Calculations on monoclinic Mn<sub>5</sub>Ti<sub>3</sub>Ge<sub>2</sub>O<sub>20</sub> [P2/m] with r²SCAN+U yield a volume per atom of 9.6 Å3/atom.

Calculations on triclinic Cs<sub>2</sub>Rb<sub>2</sub>Te<sub>3</sub>S<sub>3</sub> [P1] with r²SCAN+rVV10 yield a volume per atom of 36.1 Å3/atom.

Calculations on monoclinic Ag<sub>2</sub>Sn<sub>2</sub>Te<sub>3</sub> [P2<sub>1</sub>/c] with r²SCAN+rVV10 yield a volume per atom of 28.9 Å3/atom.

Calculations on cubic Zr<sub>3</sub>Ti<sub>2</sub>MoN [Fd-3m] with r2SCAN meta-GGA yield a volume per atom of 17.0 Å3/atom.

Calculations on triclinic CuGaGeSiAs<sub>2</sub>P<sub>2</sub> [P1] with HSE06 hybrid DFT yield a volume per atom of 20.3 Å3/atom.

With r2SCAN meta-GGA, we obtain for tetragonal MnCu [P4/nmm] a volume per atom of 12.9 Å3/atom.

Calculations on wurtzite-kesterite Ag<sub>2</sub>ZnSiS<sub>4</sub> with r²SCAN+rVV10 yield a volume per atom of 20.5 Å3/atom.

With r2SCAN meta-GGA, we obtain for orthorhombic CaGeN<sub>2</sub> [P2<sub>1</sub>2<sub>1</sub>2<sub>1</sub>] a volume per atom of 13.1 Å3/atom.

Calculations on hexagonal Sc<sub>2</sub>VRu<sub>3</sub> [P6<sub>3</sub>/mmc] with r2SCAN meta-GGA yield a volume per atom of 16.0 Å3/atom.

With r2SCAN meta-GGA, we obtain for Hf2IrAl3 [R-3m] a volume per atom of 16.6 Å3/atom.

With r2SCAN meta-GGA, we obtain for orthorhombic PaNbO<sub>5</sub> [Pnma] a volume per atom of 14.2 Å3/atom.

With DFT (PBEsol), we obtain for orthorhombic KPtIr<sub>2</sub>O<sub>6</sub> [Cmmm] a volume per atom of 11.9 Å3/atom.

With r²SCAN+U, we obtain for orthorhombic LaCu<sub>2</sub>O<sub>4</sub> [Ima2] a volume per atom of 13.2 Å3/atom.

Calculations on SrCaTi2Pd4Sb4 [I-4] with r2SCAN meta-GGA yield a volume per atom of 22.3 Å3/atom.

With r2SCAN meta-GGA, we obtain for Zn4Sn3O10 [C2/m] a volume per atom of 12.2 Å3/atom.

Calculations on orthorhombic LaAlN<sub>2</sub> [Pbca] (spin polarisation off) with r2SCAN meta-GGA yield a volume per atom of 14.2 Å3/atom.

With r2SCAN meta-GGA, we obtain for CdGa4ON4 [P3m1] (no spin) a volume per atom of 11.9 Å3/atom.

With r²SCAN0, we obtain for orthorhombic Y<sub>2</sub>W<sub>3</sub>O<sub>12</sub> (yttrium tungstate) [Pbcn] a volume per atom of 16.9 Å3/atom.

Calculations on delafossite AuAlO<sub>2</sub> [R-3m] with HSE06 hybrid DFT yield a volume per atom of 11.1 Å3/atom.

With r2SCAN meta-GGA, we obtain for triclinic Ba(IO<sub>3</sub>)<sub>2</sub>·H<sub>2</sub>O [P-1] a volume per atom of 15.0 Å3/atom. Measurements on Ba(IO3)2·H2O (P-1) find a volume of 14.71 Å³/atom (diffraction).

With HSE06 hybrid DFT, we obtain for orthorhombic Ag<sub>2</sub>AuRhS<sub>4</sub> [Pbam] a volume per atom of 19.9 Å3/atom.

With r2SCAN meta-GGA, we obtain for rhombohedral NiPdO<sub>3</sub> [R-3] a volume per atom of 10.2 Å3/atom.

With r2SCAN meta-GGA, we obtain for cubic TaNi<sub>2</sub>Zn [Fm-3m] a volume per atom of 12.8 Å3/atom.

With r²SCAN+rVV10, we obtain for orthorhombic Hg<sub>2</sub>SnSe<sub>4</sub> [P2<sub>1</sub>2<sub>1</sub>2<sub>1</sub>] a volume per atom of 28.5 Å3/atom. In the lab, Hg2SnSe4 (I-4) shows a volume of 27.55 Å³/atom (diffraction).

Calculations on tetragonal PtSi<sub>2</sub> [P4/mmm] with r2SCAN meta-GGA yield a volume per atom of 16.1 Å3/atom.

With r²SCAN+rVV10, we obtain for HgH2PO4 [P21/c] a volume per atom of 12.2 Å3/atom.

With r²SCAN+rVV10, we obtain for orthorhombic ZnAl<sub>2</sub>As<sub>2</sub>Se [Cmc2<sub>1</sub>] a volume per atom of 22.6 Å3/atom.

With r2SCAN meta-GGA, we obtain for La6O8(O2) [P-31m] a volume per atom of 16.3 Å3/atom.

With r2SCAN meta-GGA, we obtain for rhombohedral Sr<sub>3</sub>HgHf<sub>2</sub>Zr<sub>2</sub>O<sub>12</sub> [R-3] a volume per atom of 13.6 Å3/atom.

Calculations on hexagonal Be<sub>2</sub>AlPSe<sub>2</sub> [P6<sub>3</sub>mc] with HSE06 hybrid DFT yield a volume per atom of 18.3 Å3/atom.

With HSE06 hybrid DFT, we obtain for GaNbO4 [C2/m] a volume per atom of 12.4 Å3/atom. Experiment gives GaNbO4 (C2) a volume of 12.59 Å³/atom (diffraction).

With r²SCAN+rVV10, we obtain for pyrite-type MnTe2 [Pa-3] a volume per atom of 27.4 Å3/atom. In experiments on it, the volume is 27.89 Å³/atom (diffraction).